Simulation summary

We ran r²SCAN on trigonal GaIn2 (P-3m1, no. 164) and found that its calculated E_g is 0.00 eV.
When monoclinic Ti4TaW3C4 (Cm, no. 8) is calculated with r²SCAN, the V/N is 12.8 Å3/atom.
When Pb3GeSn2 (Imm2) is calculated with MACE-MPA-0 (machine-learned potential), the K_0 is 28 GPa.
When Sr2TiRuO6 (I4/m) is calculated with HSE, the largest single-site spin moment (m_max) is 1.495 Bohr magnetons.
When a 2D sheet of ordered Hf0.5Ti0.5Se2 (+2.25% biaxial strain in its plane) is calculated with CHGNet 0.3.0 (machine-learned potential), the strain energy is 3.735 meV per atom and the avg. in-plane σ_2D (tension > 0) is 0.672 N/m.
We ran rigid-ion Morse (force field) on rutile-type ZrO2 and found that its V/N is 12.8 Å3/atom. As measured, ZrO2 (P21/c) has a volume of 11.70 Å³/atom (diffraction).
When tetragonal BaTiO3 (+2.4% biaxial strain in the (110) plane) is calculated with r²SCAN, the V/N is 13.5 Å3/atom. Measurements on unstrained BaTiO3 (P4mm) find a volume of 12.81 Å³/atom (298 K, diffraction).
We ran PET-OMat-S (machine-learned potential) on GeSi2O6 (C2) (+1% uniaxial strain along [001]) and found that its strain energy is 0.380 meV per atom and its σ_uniaxial (tensile > 0) is 0.881 GPa.
When orthorhombic AuFeOS (Cmme, no. 67) is calculated with SevenNet-0 (machine-learned potential), the V/N is 15.9 Å3/atom.
When Sr2MgWO6 (I4/m) (at 10 GPa) is calculated with LAK, the calculated E_g is 3.66 eV. In experiments on Sr2MgWO6 (I4/m) at ambient pressure, the optical gap is 3.6 eV (at room temperature, from the onset of optical absorption).
When monoclinic In2Al2As3Sb (Pm, no. 6) is calculated with GGA-PBEsol, the average electron effective mass is 0.04 m0.
When AuLiTe4 (P2/c) is calculated with MACE-MPA-0 (machine-learned potential) (remark: without LO-TO splitting), the highest optical phonon frequency at Γ is 268 1/cm.